First-principles data

crystal & symmetry & case & experiment & theory & calculated lowest direct bandgap [eV] \\
\hline
TiSiO4 & F-43m & on the lattice of HfSiO4 & - & PBE0 & 6.122 \\
NaLiSe & F-43m, #216 & biaxially strained by -2.25% in the (001) plane, cell otherwise fixed & - & PBE0@PBE & 4.191 \\
C-type Y$_{2}$O$_{3}$ & - & biaxially strained by -3% in the (001) plane, cell otherwise fixed & unstrained Y2O3 (Ia-3): optical gap = 5.61 eV (polycrystal, Tauc analysis of the UV absorption edge) & PBE & 4.475 \\
GeBi2Se4 & - & sheet & - & HSE06 & 0.761 \\